Calculated properties

crystal, space group, system, experimental value, functional, remark, static dielectric constant
CsMg4PAs2, P4/mmm, "+2% biaxial strain in the (100) plane, other dimensions held", -, r²SCAN, -, 14
BiSbO3, "Pna21, no. 33", +3% uniaxial strain along [100], -, r²SCAN, -, 28
ZnGa2SeS3, "Cm, no. 8", -, -, GGA-PBEsol, -, 10
Rb2TiBr6, I4/m, -, -, r²SCAN, -, 8
MgAgAsO4, "Cmcm, no. 63", -, -, r2SCAN+D3(BJ), -, 11
SrCd2F6, P-31m, -, -, SOGGA, -, 8
Lu2Se3 (lutetium sesquiselenide), "C2/c, no. 15", -, -, r²SCAN, -, 17
BeMg3STe3, "R3m, no. 160", -, -, GGA-PBEsol, -, 9
HfZrO4, P-4m2, at 2.5 GPa, "Hf0.5Zr0.5O2 (orthorhombic Pca2_1 (ferroelectric), Pca21): static permittivity = 32 (film, 10 nm, 300 K, capacitance-electric field measurement)", GGA-PBEsol, -, 46
rocksalt calcium monotelluride, -, at 1.5 GPa, -, GGA-PBEsol, -, 12
Al5P4As, Imm2, -, -, GGA-PBEsol, doubtful, 11
Ca2Ta2O7 (calcium pyrotantalate), "P-1, no. 2", on the lattice of Ca2V2O7, "unstrained Ca2Ta2O7 (monoclinic weberite polytype): static permittivity = 22.6 (ceramic, microwave frequency, corrected for porosity)", r²SCAN, -, 9
ZnTe, F-43m, +4.5% shear strain between [001] and [110], "unstrained ZnTe (cubic, F-43m): static permittivity = 10.4 (300 K)", GGA-PBEsol, doubtful, 12
ScCa2BiO6, "R3, no. 146", +1.12% shear strain between [0001] and [11-20], -, r²SCAN, -, 16
Li2SiS3, "Cc, no. 9", -, -, GGA-PBEsol, -, 7
BaCaPBr, "R-3m, no. 166", -, -, GGA-PBEsol, -, 12